{"formula": "IrCoNi2Al4", "sg": "R-3m", "xc": "r²SCAN+rVV10", "density of states within about 0.4 eV of the Fermi energy [states/eV per atom]": 0.360, "spin polarization P close to the Fermi level [%]": -18.75, "maximum spin magnetic moment on a single atom [μB]": 1.247}
{"formula": "Mo4S7Te", "sg": "Cm", "case": "neutral tellurium antisite on the sulfur site (site 5 of 7), 24 atoms per supercell, pure elements as reference", "xc": "SevenNet-0+D3(BJ) (machine-learned potential)", "defect formation enthalpy ΔH_f [eV]": 1.20}
{"formula": "Mo2S3Se", "sg": "P1", "experiment": "Mo2S3Se (alloy, P63/mmc): optical gap 1.79 eV (1 layer, photoluminescence)", "xc": "r²SCAN0", "computed bandgap [eV]": 2.23}
{"formula": "MgHfZrZn", "sg": "P4mm", "case": "(110) surface, 4.4 Å film", "xc": "r²SCAN+SOC", "E_surf [J m-2]": 1.46}